Calculated properties

| Crystal | Space group | System | Functional | Remark | Result | observed |
|---|---|---|---|---|---|---|
| Si₃Ta₅ | Fmmm | Ga_Si (10-fold site), substitution level 1/12 | optB88-vdW | doubtful: it includes the strain energy of another functional's geometry | ΔE_sub 0.44 eV | - |
| GaAl2N3 | Cm | neutral H interstitial, 24-atom cell | DFT (PBE) | - | largest atomic shift in the host crystal 0.421 Å | - |
| IrO₃Sr | Cmcm | - | SevenNet-l3i5 (machine-learned potential) | - | formation energy -1.64 eV per atom | - |
| ordered Ti₀.₅Zr₀.₅O₂ | P2₁/c | - | HSE06 hybrid DFT | - | calculated bandgap energy 3.67 eV | Ti0.5Zr0.5O2 (alloy, Pbcn): band gap = 3.65 eV (diffuse reflectance at room temperature) |